[HSE06] Bi4Ga4CdS(010) (space group R3m), 8.9 Å film: theoretical band gap = 0.99 eV
[mBJ] NbTaS5 (space group C2): theoretical band gap = 0.75 eV
[MS-PBEl] Sn2Hg2Ag4SeS7 (space group P1): theoretical band gap = 0.21 eV
[HSE06] LaLi2NaP2(11-20) (space group P-3m1), 8.6 Å film: theoretical band gap = 1.71 eV
[HISS] AgPtLa2Mg4(010) (space group Amm2), 4.4 Å film: theoretical band gap = 0.00 eV
[PBEsol] MoWSiGe3(010) (space group Cm), 6.5 Å film: theoretical band gap = 0.00 eV
[PBEsol] AuCuCs2Cl6(100) (space group I4/mmm), 3.6 Å film: theoretical band gap = 0.33 eV
[r2SCAN] ordered Cd0.5Zn0.5O(010) (space group Cmc21), 6.3 Å film: theoretical band gap = 0.66 eV
[LDA] Zr5Zn4Ga (space group P4/mmm), (110) surface, 8.7 Å film: theoretical band gap = 0.00 eV
[HSE06] AlCoF6(10-10) (space group R-3), 4.3 Å film (remark: doubtful: the cells may differ in a second way, such as a distortion that only some of them made, so their differences needn't come from the stated change): theoretical band gap = 3.51 eV
[r2SCAN] AgBa5(110) (space group P4/mmm), 11.7 Å film: theoretical band gap = 0.00 eV
[HSE06] ZnRhRuTi, (110) surface slab, about 9 Å thick, with Ir for the outermost Rh: theoretical band gap = 0.00 eV
[HISS] Pt2HfMgSb2(110) (space group I-42d), 6.7 Å film: theoretical band gap = 0.17 eV
[HSE06] ZnRuBaP (space group P4/nmm): theoretical band gap = 0.00 eV
[HSE12s] Co2AgCu (space group R3m), (11-20) surface, 7.8 Å film: theoretical band gap = 0.00 eV
[LDA] ordered ZrSe1.5Te0.5 (space group Cc), two-dimensional crystal, 2 layers (remark: doubtful: the gap is so narrow that the bands may be crossed or inverted): theoretical band gap = 0.07 eV
[LDA] MnCuSrTe3(010) (space group P21/m), 8.3 Å film: theoretical band gap = 0.00 eV
[HISS] Mn3Ge(10-11) (space group P63/mmc), 12.0 Å film: theoretical band gap = 0.00 eV [experimental value: bulk Mn3Ge (phase not stated): band gap 0 eV (a metal, no gap)]
[r2SCAN] InIrO4(001) (space group P2/c), 5.3 Å film: theoretical band gap = 0.00 eV
[HSE12] HfSc2B6(10-10) (space group P6/mmm), 14.1 Å film: theoretical band gap = 0.00 eV
[HSE06] ordered Mg0.75Zn0.25O(100) (space group Imm2), 5.2 Å film: theoretical band gap = 3.80 eV
[r2SCAN+rVV10] TiNiLa2O6(010) (space group P21/c), 5.5 Å film: theoretical band gap = 1.85 eV
[rev-vdW-DF2] WSSe (space group Pm), sheet, 2 layers: theoretical band gap = 1.28 eV [experimental value: WSSe (P3m1): optical gap 1.89 eV (film, 1 layer, 4 K, reflectance contrast and photoluminescence)]
[HSEsol] CaMnF6 (space group C2/m), (100) surface, 11.7 Å film: theoretical band gap = 4.96 eV
[HSE06] GaIn4AsSb4 (space group R3m): theoretical band gap = 0.00 eV
[r2SCANh] AgScRb2F6 (space group R-3): theoretical band gap = 4.77 eV
[HSE06+D3(BJ)] Ti2SiAsTe2 (space group P-4m2), two-dimensional crystal, 1 layer: theoretical band gap = 0.00 eV
[PBEsol+DMFT] Cu3FeSc4 (space group Pmmm): theoretical band gap = 0.00 eV
[HSE06] ZnGa4Al5 (space group P2/m), (110) surface, 6.1 Å film: theoretical band gap = 0.00 eV
[HISS] InAl7Ir2Ba2 (space group P2/m): theoretical band gap = 0.00 eV
[optB88-vdW] NbWMo2C2 (space group P21): theoretical band gap = 0.00 eV
[rev-vdW-DF2] InCdLaMg (space group F-43m): theoretical band gap = 0.00 eV